Computed values

compound  space group  case  functional  average volume per atom [Å³ per atom]  measured
orthorhombic MoAg  Cmmm  +1% biaxial strain in the (100) plane  DFT-PBE  16.5  -
CuGaCl4  P2/m  -  r²SCAN+D3(BJ)  20.7  CuGaCl4 (P-42c): volume 24.90 Å³/atom (288 K, diffraction)
trigonal TiS2  P-3m1  -2.4% biaxial strain in the (0001) plane  PBE+D3(BJ)  17.2  unstrained TiS2 (P-3m1): volume 19.14 Å³/atom (diffraction)
cubic Laves phase Au2Pb  -  -  PET-OMAD-S (machine-learned potential)  20.9  volume 20.75 Å³/atom (diffraction)
rhombohedral VAl5  R-3c  +1% biaxial strain in the (0001) plane  PET-MAD-S 1.6 (machine-learned potential)  15.2  -
tetragonal Pb2HfZrO6  P4/mmm  at 16 GPa  DFT (LDA)  12.8  -
hexagonal SbBr3  P63  -  AM05  42.3  SbBr3 (P212121): volume 34.39 Å³/atom (diffraction)
tetragonal GeSc2S2Te2  I-4m2  -  DFT-PBEsol  23.6  -
tetragonal YCoGa5  P4/mmm  -  DFT-PBE  17.5  -
InPb  Pm-3m  -  PET-OMat-S (machine-learned potential)  30.0  -
orthorhombic GaAlNP  Pmm2  -0.5% uniaxial strain along [100]  DFT-PBE  15.5  -
orthorhombic LiTaO3  Amm2  -  DFT-r2SCAN  12.2  LiTaO3 (R3c): volume 10.56 Å³/atom (diffraction)
SbAlPAs  Cc  -  DFT-PBEsol  21.9  -
tetragonal Pb2HfTiO6  I4mm  at 7.5 GPa  rev-vdW-DF2  12.8  -
LaYAl2S6  R32  -1.2% biaxial strain in the (0001) plane  CHGNet 0.3.0 (machine-learned potential)  20.1  -
In2Al3Sb2As3  R3m  at 2 GPa  MACE-MPA-0 (machine-learned potential)  27.1  -